| compound | space group | method | r2SCAN gap without SOC [eV] | experiment |
|---|---|---|---|---|
| C8H4N4O2Pb | C2221 | DFT (r2SCAN) | 3.70 | - |
| KBPO4F | Cc | DFT (r2SCAN) | 7.08 | - |
| NaTl2F3 | Immm | DFT (r2SCAN) | 2.12 | - |
| C26H18N8O6 | P-1 | DFT (r2SCAN) | 0.94 | - |
| C16H12ClFO2S | P-1 | DFT (r2SCAN) | 2.77 | - |
| AgAlP2O7 | P21/c | DFT (r2SCAN) | 3.93 | - |
| C12H22N2O2S2 | P-1 | DFT (r2SCAN) | 4.38 | - |
| Tl2PtBrCl3 | Amm2 | DFT (r2SCAN) | 1.41 | - |
| TlIn4I5 | R-3m | DFT (r2SCAN) | 1.43 | - |
| Ca4Te3Br2 | C2/m | DFT (r2SCAN) | 2.52 | - |
| K2NaCo(CN)6 | P21/c | DFT (r2SCAN) | 4.84 | - |
| La2GeNbN5 | Cmc21 | DFT (r2SCAN) | 0.88 | - |
| Li3Tl3MgCl8 | R-3m | DFT (r2SCAN) | 2.38 | - |
| Sn2SeS3 | Cm | DFT (r2SCAN) | 1.41 | - |
| BaSrZnS3 | Pnma | DFT (r2SCAN) | 2.56 | - |
| HgB12H12 | C2/c | DFT (r2SCAN) | 2.69 | - |
| Na2Pb3HfS6 | C2/m | DFT (r2SCAN) | 1.82 | - |
| YAsO3 | R-3 | DFT (r2SCAN) | 4.74 | - |
| K2ZrSe2S | C2/c | DFT (r2SCAN) | 1.89 | - |
| Sr3SiO | Pnma | DFT (r2SCAN) | 0.50 | optical gap 0.84 eV (from a Tauc plot for a direct gap, at room temperature, by diffuse reflectance, on a pressed powder) |
| Cs3ZrF7 | Cm | DFT (r2SCAN) | 6.38 | - |
| HgZnP2O7 | C2 | DFT (r2SCAN) | 2.69 | - |
| defect chalcopyrite zinc thiogallate | I-4 | DFT (r2SCAN) | 2.93 | - |
| CsRbAsH | Cm | DFT (r2SCAN) | 1.46 | - |